Calculations on NbGa3 (I4/mmm) with DFT (LDA) yield an enthalpy of formation of -0.36 eV atom⁻¹.
With HSE06@PBE, we obtain for B2NP (P3m1, trigonal) (+0.8% [1-100] uniaxial strain) a calculated energy gap of 1.06 eV.
In experiments on NaBr (Fm-3m) at ambient pressure, the density is 3.205 g/cm³. In experiments on NaBr (rock-salt, Fm-3m) at ambient pressure, a = 5.97 Å (298 K). With DFT-PBEsol, we obtain for B1 sodium bromide (pressurized to 6 GPa) a lattice parameter along the a axis of 5.575 Å, a mass density of 3.944 g/cm^3, a mean distance to the closest neighbouring atom of 2.788 Å, a minimum first-shell coordination distance d_min of Na of 2.788 Å, a maximum first-shell bond length around sodium of 2.788 Å and a volume change of -16.29 %.
Calculations on WC-type molybdenum monocarbide with PET-OMAD-S (machine-learned potential) yield a cell volume per atom of 10.2 Å³/atom.
With PET-OMat-S (machine-learned potential), we obtain for ZnMgO2 (P-6m2, hexagonal) (remark: without LO-TO splitting) an ω_max(Γ) of 487 cm⁻¹.
Calculations on dipotassium hexachlorotungstate (Fm-3m, cubic) with DFT (LDA) yield an average DOS within approximately ±0.2 eV of the Fermi level of 0.871 states/eV per atom.
Experiment gives unstrained Ti2CS (P63/mmc) a volume of 12.49 Å³/atom (diffraction). With DFT-PBEsol, we obtain for H-phase Ti2CS (biaxial ε_∥ = +2%, (0001) plane) a cell volume per atom of 12.4 Å³/atom.
With WC, we obtain for HgAlGaS4 (I-4) (remark: doubtful: it includes the strain energy of another functional's geometry) a mixing enthalpy with respect to I-4 HgGa2S4 and I-4 HgAl2S4 of 0.446 meV atom⁻¹.
Calculations on AlCaSiH (P3m1, trigonal) (biaxial ε_∥ = -3%, (0001) plane) with DFT-PBEsol yield an aggregate compressional wave velocity V_P of 7.168 km s⁻¹, a shear sound speed (polycrystalline) of 4.225 km s⁻¹ and a Θ_D (elastic) of 550.8 K.
Calculations on AuAgMg2Sb2 (P-4m2, tetragonal) with DFT-PBEsol yield an aggregate compressional wave velocity V_P of 3.774 km s⁻¹, a shear sound speed (polycrystalline) of 1.801 km s⁻¹ and a Θ_D (elastic) of 213.7 K.
With PET-OMAD-S (machine-learned potential), we obtain for ZnCdSe2 (Cm) an arithmetic mean of the Voigt and Reuss shear moduli of 19.76 GPa, a Young's modulus (Voigt–Reuss–Hill average) of 52.98 GPa, a highest phonon frequency at q = 0 for the cell used in the calculation of 208.5 cm⁻¹, a mixing enthalpy with respect to P63mc CdSe and P63mc ZnSe of 15.21 meV atom⁻¹, a Poisson's ratio (Hill) of 0.341 and an aggregate compressional wave velocity V_P of 3.841 km s⁻¹.
With DFT-PBEsol, we obtain for TiSiC2 (R3m, rhombohedral) a lattice parameter along the a axis of 3.168 Å, a c of 15.98 Å, a mass density of 3.584 g/cm^3, a mean distance to the closest neighbouring atom of 1.927 Å, a minimum first-shell coordination distance d_min of Si of 1.900 Å and a maximum first-shell bond length around silicon of 1.918 Å.